CsCl-type TiRu by SevenNet-0 (machine-learned potential) → Hill-averaged shear modulus G_H 51.28 GPa, Hill Young's modulus E_H 142.4 GPa, elastic tensor component C11 290.3 GPa, elastic tensor component C12 173.5 GPa, elastic tensor component C44 47.02 GPa, Poisson's ratio (Voigt–Reuss–Hill average) 0.388
B2 YZn, +3% uniaxial strain along [001] by GGA-PBE → ρλ perpendicular to the c-axis 12.87 10⁻¹⁶ Ω m², c-axis resistivity–mean free path product 8.827 10⁻¹⁶ Ω m²
graphite (carbon) (P63/mmc), at 2 GPa by optB88-vdW → V/N 8.4 Å3/atom; vs expt.: C (P63/mmc) at ambient pressure: volume 8.82 Å³/atom (diffraction)
zinc-blende indium phosphide by GGA-PBEsol → lattice thermal conductivity at room temperature, averaged over x, y and z 62.94 W/m·K, mean phonon thermal conductivity κ_ph at room temperature, excluding phonon-isotope scattering 63.63 W/m·K; vs expt.: thermal conductivity 70 W/(m K) (cubic)
Ag2Cd (R-3m), on the lattice of Ag2In by r²SCAN → mean density of states in a window of roughly ±0.2 eV centred on E_F 0.283 states/eV per atom, free-carrier plasma energy averaged over all directions 8.327 eV, intraband plasma frequency ω_p (E ∥ ab) 8.091 eV, free-carrier plasma energy in the c direction 8.779 eV, orientationally averaged ρλ figure of merit 10.09 10⁻¹⁶ Ω m², ρλ perpendicular to the c-axis 10.38 10⁻¹⁶ Ω m²
AlBPSb (P3m1), +1.6% uniaxial strain along [0001] by MACE-MPA-0 (machine-learned potential) → strain energy 2.345 meV atom⁻¹, stress along the uniaxial loading direction (positive for tension) 2.335 GPa
Sm-type lithium by PET-OMat-S (machine-learned potential) → V/N 20.0 Å3/atom; vs expt.: volume 21.06 Å³/atom (20 K, diffraction)
Hf2AlNbN4 (I-4m2) by GGA-PBEsol → lowest q = 0 optical phonon frequency ν_opt (minus sign if imaginary) 139.5 cm^-1, phonon-limited basal-plane resistivity at room temperature 19.26 uOhm cm, phonon contribution to the c-axis resistivity at room temperature 79.40 uOhm cm, electron-phonon coupling constant λ 0.691, conduction-electron mean free path at room temperature 4.769 nm
cubic Sc3In by GGA-PBEsol → volumetric mass density 4.671 g/cc, mean NN distance 3.154 Å, length of lattice vector a 4.461 Å, average distance from the Sc site to its 12 nearest neighbors 3.154 Å; vs expt.: a = 4.46 Å; Sc3In (hexagonal, P63/mmc): density 4.38 g/cm³
ScC2 (P6/mmm) by r2SCAN+D3(BJ) → mean density of states in a window of roughly ±0.2 eV centred on E_F 0.322 states/eV per atom, avg. Fermi velocity v_F 6.840 10⁵ m/s, free-carrier plasma energy averaged over all directions 7.354 eV, intraband plasma frequency ω_p (E ∥ ab) 7.016 eV, free-carrier plasma energy in the c direction 7.987 eV, orientationally averaged ρλ figure of merit 7.057 10⁻¹⁶ Ω m²
Ca2Pd2Mg (Immm) by GGA-PBEsol → volumetric mass density 4.772 g/cc, mean NN distance 2.815 Å, length of lattice vector a 4.305 Å, b lattice parameter 5.829 Å, lattice parameter c 8.800 Å, average distance from the Mg site to its 4 nearest neighbors 2.650 Å
rock-salt hafnium nitride (Fm-3m) by r²SCAN (remark: without LO-TO splitting) → highest phonon wavenumber at q = 0 (without LO–TO splitting) 493 cm^-1
NaCl-type indium monoselenide by PBEsol+D3 → V/N 23.9 Å3/atom
Ca2PI (R-3m) by GGA-PBEsol → hole eff. mass (directional harmonic avg.) 0.639 m_0
InAlN2 (R3m), +0.8% biaxial strain in the (0001) plane by GGA-PBEsol → V/N 13.0 Å3/atom
KNa2Sb (Fm-3m) by GW (G₀W₀@PBE) → calculated E_gap 1.59 eV; vs expt.: band gap 1.0 eV (cubic, AlCu2Mn type, p-type)